How well do first-principles methods describe fcc Ar (Fm-3m)?

Cohesive energy. Calculations give 0.11 eV/atom with r2SCAN+rVV10. Experiment gives 1.85 kcal/mol, or 0.0802 eV per atom (fcc, 0 K), 7.7 kJ/mol, or 0.0798 eV per atom (fcc), 0.08 eV per atom (fcc) and 1.77 kcal/mol, or 0.0768 eV per atom (solid, to monatomic vapour at the melting point).

Density. Calculations give 1.9 g/cm³ with r2SCAN+rVV10, 1.785 g/cm³ with r2SCAN+D3(BJ) and 1.542 g/cm³ with HSE06+D3. Measurements give 1.771 g/cm³ (fcc, 0 K).

C11. Calculations give 2.84 GPa with HSE06+D3, 6.35 GPa with rVV10, 5.07 GPa with rev-vdW-DF2, 3.33 GPa with PET-MAD-S 1.6+D3(BJ) (machine-learned potential), 4.65 GPa with r2SCAN+D3(BJ), 9.8 GPa with LDA, 3.28 GPa with PET-OMAD-S+D3(BJ) (machine-learned potential) and 4.28 GPa with PET-OMat-S+D3(BJ) (machine-learned potential). Experiment gives 2.77 GPa (solid, single crystal, 80 K) and 4.39 GPa (solid, single crystal, 0 K, ultrasonic pulse echo).

Shear modulus. Calculations give 1.95 GPa with rev-vdW-DF2, 1.84 GPa with PET-OMAD-S+D3(BJ) (machine-learned potential), 2.35 GPa with rVV10, 1.47 GPa with PET-OMat-S+D3(BJ) (machine-learned potential), 3.29 GPa with LDA, 1.06 GPa with HSE06+D3 and 1.9 GPa with r2SCAN+D3(BJ). Measurements give 1 GPa (solid, 76.8 K, Hill average of single-crystal elastic constants).

C44. Calculations give 2.01 GPa with PET-OMat-S+D3(BJ) (machine-learned potential), 3.04 GPa with rev-vdW-DF2, 1.66 GPa with PET-MAD-S 1.6+D3(BJ) (machine-learned potential), 4.67 GPa with LDA, 3.52 GPa with rVV10, 2.7 GPa with r2SCAN+D3(BJ), 1.51 GPa with HSE06+D3 and 2.5 GPa with PET-OMAD-S+D3(BJ) (machine-learned potential). Experiment gives 2 GPa (fcc, adiabatic, low temperature).

Electronic dielectric constant. Calculations give 1.86 with r2SCAN+rVV10 shifted to the HSE06 gap. Experiment gives 1.66 and 1.67 (solid).